With r2SCAN, we obtain for RbSeO2F (P21/m) (remark: doubtful) a hole mass (harmonic mean over directions) of 3.954 m_e.
Calculations on Pd4AuAgSn4 (Pm) with r2SCAN+rVV10 yield a formation energy of -0.37 eV/atom.
Calculations on BiGaWO6 (bismuth gallium tungsten oxide) (P312) with r2SCAN yield an elastic constant C33 of 176.1 GPa, an elastic constant C44 of 70.20 GPa, a Poisson's ratio (Hill average) of 0.311, a longitudinal speed of sound in a polycrystal of 5.436 km/s, a transverse speed of sound in a polycrystal of 2.845 km/s and an elastic Debye temperature of 405.5 K.
Calculations on Ti4O5 (I4/m) with r2SCAN yield a density of states within about 0.2 eV of the Fermi level of 0.427 states/eV per atom.
Calculations on ordered Hf0.2Zr0.8Zn (P4/mmm) (-1.6% [100] uniaxial strain) with PET-OMat-S (machine-learned potential) yield a volume of 18.5 Å³/atom.
With PBEsol, we obtain for GaBr2I (P63/mmc) a volume of 38.4 Å³/atom.
Calculations on ordered CdSe0.5Te0.5 (R3m) (lattice parameters set to Hg2SeTe values) with PET-OMat-S (machine-learned potential) yield an elastic constant C44 of 12.96 GPa, a Poisson's ratio (Hill average) of 0.314, a longitudinal speed of sound in a polycrystal of 3.191 km/s, a transverse speed of sound in a polycrystal of 1.663 km/s and an elastic Debye temperature of 171.2 K.
With r2SCAN, we obtain for GaAl3SbAs3 (P3m1) (ε_biax = +2.4% in the (0001) plane, all other strains zero) a calculated smallest direct gap of 0.188 eV.
With PBEsol, we obtain for V10FeCo intermetallic (I4/mmm) (lattice parameters set to Nb10FeCo values) (remark: doubtful) a magnetic moment of 0.02 μB/atom.
Calculations on AsTe (Fm-3m) (+1% [001] uniaxial strain) with HISS+SOC yield a volume of 25.2 Å³/atom.
With PBEsol+DMFT, we obtain for MnCr2Co3 (C2/m) a largest lasting moment of a d shell in the paramagnet of 0.645 μB, a largest instantaneous moment of a d shell of 2.126 μB and a mass enhancement of the quasiparticles of 1.549.
With HSE06, we obtain for Cs2CuAuCl2Br4 (I4/mmm) (-1% [100] uniaxial strain) (remark: doubtful) a hole mass (harmonic mean over directions) of 0.433 m_e.
Calculations on Fe9Al2Ga intermetallic (C2/m) (C2/m atomic arrangement) with HSEsol (remark: doubtful: it includes the strain energy of another functional's geometry) yield an energy relative to the Immm order of -1.092 meV/atom.
Calculations on CsPbCO3H (P-6m2) (at 3 gigapascals) with r2SCAN yield a hole mass (harmonic mean over directions) of 0.166 m_e.
Calculations on HfZrTaTe6 (hafnium zirconium tantalum telluride) (Cm) with r2SCAN+D3(BJ) yield a volume of 29.3 Å³/atom.
With SevenNet-l3i5 (machine-learned potential), we obtain for Be2CuGaTe4 (beryllium copper gallium telluride) (I-42m) a shear modulus (Hill average) of 22.89 GPa, a Young's modulus (Hill average) of 58.95 GPa, an elastic constant C11 of 63.91 GPa, an elastic constant C12 of 37.11 GPa, an elastic constant C13 of 35.99 GPa and an elastic constant C33 of 70.61 GPa.
Calculations on Ta5Pd intermetallic (P4/mmm) with v2-sregTM yield a density of states within about 0.2 eV of the Fermi level of 0.979 states/eV per atom.
Calculations on WNi4Al3 intermetallic (I4/mmm) (+1% [001] uniaxial strain) with PBEsol yield a volume of 12.3 Å³/atom.
Calculations on PdNiAuIn intermetallic (Pmmm) with r2SCAN yield a formation energy of -0.26 eV/atom.
With r2SCAN+rVV10, we obtain for Hf2RhCu3Al2 intermetallic (P3m1) a volume of 15.2 Å³/atom.
Calculations on MgWN2 (P63/mmc) with AM05 (remark: doubtful) yield an electron effective mass of 0.46 m_e.
With HSE06, we obtain for Fr2TeCl6 (Fm-3m) ((110) biaxial strain, ε = +0.8%) a calculated smallest direct gap of 3.744 eV and a median energy of the optical transitions of 8.981 eV.
Calculations on Cs2CdAsH (P21/m) with r2SCAN yield a median energy of the optical transitions of 3.851 eV.
With PET-OMAD-S (machine-learned potential), we obtain for Cu2B2S3Se (Pc) a volume of 14.4 Å³/atom.
With PBEsol, we obtain for dichromium boride (I4/mcm) (+2% [001] uniaxial strain) a volume of 9.2 Å³/atom. In the lab, unstrained Cr2B (I4/mcm) shows a volume of 9.67 Å³/atom (diffraction).
Calculations on Hf3FeIr2 intermetallic (P4/mmm) ((001) biaxial strain, ε = +1.2%) with PET-OMat-S (machine-learned potential) yield an energy relative to the unstrained cell of 2.610 meV/atom and a mean in-plane stress, positive in tension of 2.199 GPa.
Calculations on PtAu4Li4 intermetallic (I4/mmm) with r2SCAN yield a volume of 15.3 Å³/atom.
With PET-OMat-S (machine-learned potential), we obtain for PbSnZnSe3 (lead tin zinc selenide) (P3m1) (remark: doubtful: it relaxed to a cell whose proportions differ from the given one's by over 8%) a formation energy of -0.45 eV/atom.
Calculations on Mg3ZnPb2S4Se2 (P1) with HSE06 (remark: doubtful: it includes the strain energy of another functional's geometry) yield a formation energy of -1.04 eV/atom.
With PBEsol, we obtain for W2RuPt9 intermetallic (P4/mmm) a formation energy of -0.07 eV/atom.
Calculations on Mn23Si6 (manganese silicide) (Fm-3m) (at 1.5 gigapascals) with PBEsol+DMFT yield a largest lasting moment of a d shell in the paramagnet of 3.567 μB and a largest instantaneous moment of a d shell of 3.733 μB.
With mBEEF, we obtain for MgSc2SnO (magnesium scandium tin oxide) (P4/mmm) a formation energy of -1.14 eV/atom.